Crystal & Symmetry & System & Method & Remark & Calculated lowest direct band-gap energy E$_{dir}$ [eV] & observed \\
\hline
GeSi$_2$O$_6$ & C2 & +1.2% uniaxial strain along [001] & HSE06@PBE & - & 6.836 & - \\
Cd$_6$S$_5$Se & P3m1 & +1.6% biaxial strain in the (10-10) plane & HSE06@PBE & - & 1.532 & - \\
NaBS2 & P21/c & +1.5% biaxial strain in the (001) plane & PBE+D3 & - & 2.093 & - \\
ZrSnO4 & Pnc2 & on the lattice of TiSnO4 & DFT-LDA & - & 3.517 & - \\
GeNBr & - & sheet, on the lattice of TiNBr & hybrid DFT (HSE06) & - & 2.446 & - \\
3C-silicon carbide & - & at 2.5 GPa & PBE0@PBE & - & 6.412 & SiC (cubic, F-43m) at ambient pressure: smallest direct gap 6.0 eV (300 K) \\
ruthenium arsenide (RuAs$_4$) & P-1 & - & DFT (PBEsol) & - & 0.660 & - \\
Ru$_4$CSi$_3$ & R3 & - & DFT (PBE) & doubtful: the gap is so narrow that the bands may be crossed or inverted & 0.074 & - \\
SiGe & P3m1 & - & DFT (r2SCAN) & - & 1.101 & - \\
wurtzite gallium nitride & - & on the lattice of AlN & GW (G0W0 from LDA) & - & 3.928 & unstrained GaN (hexagonal, P63mc): band gap 3.45 eV \\
diamond (carbon) & - & +0.5% biaxial strain in the (001) plane & DFT-LDA & - & 5.392 & unstrained C (Fd-3m): smallest direct gap 7.3 eV (ultraviolet reflectance with Kramers-Kronig analysis) \\
potassium zinc chloride (K$_3$ZnCl$_5$) & I4/mcm & - & HSE06@PBE & - & 5.807 & - \\
CdBe2Te3 & C222 & - & SCAN & - & 1.955 & - \\
SnSiO4 & Pmmm & at 20 GPa & DFT (r2SCAN) & - & 3.496 & - \\
hafnium zirconium sulfide (HfZr$_3$S$_8$) & P-4m2 & - & r2SCAN+rVV10 & - & 1.167 & - \\
Ge4SSe2Te & Pm & - & PBE0@PBE & - & 1.737 & - \\